First-principles data

PBEsol predicts that HoHg2 in P-62m has a theoretical density of 13.81 g/cc and an electronic density of states at the Fermi level N(EF) of 0.30 per eV per atom. r2SCAN predicts that UCo2Si2 in I4/mmm has a theoretical density of 9.26 g/cc, a signed distance to the hull of all other phases (positive above) of -113 meV atom⁻¹, an E_coh of 5.47 eV per atom and an electronic density of states at the Fermi level N(EF) of 0.55 per eV per atom. PBE gives CsMnF4 in R-3 an average volume per atom of 20.7 Å3/atom. In experiments on CsMnF4 (P4/nmm), the volume is 16.66 Å³/atom (diffraction). r2SCAN+U predicts that Mg3Cr2O6 in C2/m has an average volume per atom of 9.7 Å3/atom.